Calculated properties

formula; space group; case; method; remark; result; lab value
LaRhPdSi2; I-4m2; -; SevenNet-l3i5 (machine-learned potential); -; lowest Γ-point phonon frequency excluding acoustic modes (imaginary reported as negative) 86.89 cm^-1; -
monoclinic indium manganese zirconium sulfide (In₂MnZr₂S₆); C2/m; (010) face, 5.4 Å slab; AM05; "not the ground state; doubtful: it includes the strain energy of another functional's geometry"; surface energy σ 1.04 J m-2; -
rhombohedral strontium tin iodide (Sr₂SnI₆); R3̄m; Bi_{Sn} defect, 1 out of 4; r²SCAN+D3(BJ); -; substitutional energy 1.25 eV; -
chalcopyrite zinc silicon arsenide; -; -; PBEsol+SOC; -; "computed largest energy gap near the Fermi level 0.985 eV; computed energy separation between the highest filled and lowest empty states 0.985 eV"; band gap = 1.74 eV (experimental pseudodirect gap quoted from Landolt-Börnstein)
orthorhombic La₄HF₃Cl₈; Imm2; -; rVV10; -; formation energy per atom -2.90 eV atom⁻¹; -
rhombohedral nickel silver fluoride (NiAgF₂); R3̄m; -; r2SCAN; -; total magnetic moment per atom 0.48 μB/atom; -
orthorhombic lithium thallium chloride (Li₂TlCl₃); Immm; (010) face, 7.7 Å slab; r²SCAN+SOC; -; CBM depth below vacuum 3.20 eV; -
Rb2PdO2; Cmc21; (010) surface, 11.2 Å film; r²SCAN+D3(BJ); -; surface energy σ 0.82 J m-2; -
Ni4CuAl5; P4/mmm; (101) surface, 8.5 Å film; optB88-vdW; -; work function Φ 4.26 eV; -
monoclinic zirconium tin selenide (ZrSnSe₄); P2₁/m; sheet, 2-layer slab; r²SCAN+rVV10; -; CBM depth below vacuum 5.27 eV; -
MnCoAlB2; Amm2; (010) surface, 10.1 Å film; r2SCAN; -; density of electronic states g(E) within roughly 0.2 eV on either side of the Fermi level 0.569 states/eV per atom; -
orthorhombic intermetallic Ti₄CdCu; Cmmm; -; r2SCAN; -; density of electronic states g(E) within roughly 0.4 eV on either side of the Fermi level 0.891 states/eV per atom; -
tetragonal silver copper antimonide (AgCuSb); I4/mmm; (100) face, 6.3 Å slab; r2SCAN; -; surface energy σ 0.72 J m-2; -
monoclinic SnGe₂Si₃C₂; Pm; -; LDA; doubtful: it includes the strain energy of another functional's geometry; formation energy per atom 0.62 eV atom⁻¹; -
Ag6Cu; R-3; neutral N interstitial, 28-atom cell; r2SCAN; -; density of electronic states g(E) within roughly 0.4 eV on either side of the Fermi level 0.256 states/eV per atom; -
monoclinic SrNa₂SeS; C2/m; -; SevenNet-0 (machine-learned potential); -; "S-wave velocity of the polycrystalline material 2.390 km s⁻¹; θD from elastic constants 264.7 K"; -